First-principles data

formula	space group	theory	volume [Å^3/atom]	experiment
Ag2SbAlS4	I-4	PET-OMat-S (machine-learned potential)	24.6	-
Mg5Ag3	Cmmm	DFT (r2SCAN)	18.8	-
YCu6Sb	P4/mmm	MACE-MPA-0 (machine-learned potential)	15.4	-
GaAl3PAs3	Pmm2	AM05	22.3	-
LaCoBN	P4/nmm	BLYP	13.5	-
Cs2CdSe2	Ibam	LC-ωPBE+SOC	38.1	-
WTa2	P-1	DFT-PBEsol	16.9	-
SrH2PbO2Br2	Cm	hybrid DFT (HSE06)	20.0	-
tetragonal H4NBr	-	r2SCAN+D3(BJ)	10.8	volume 11.70 Å³/atom (diffraction)
Na2HgBr3Cl	Amm2	DFT (r2SCAN)	28.8	-
Cu2In4SbPTe4	C222	r2SCAN+SOC	30.3	-
CH	P-3m1	r2SCAN+rVV10	6.3	-
GST124 (GeSb2Te4)	R3m	optB86b-vdW	31.6	-
Zr3NbV4Ge4	I4mm	SOGGA	15.9	-
B4N2PAs	R3m	DFT-PBEsol	9.1	-
La6CuAuGa4	I4/mmm	SOGGA	24.8	-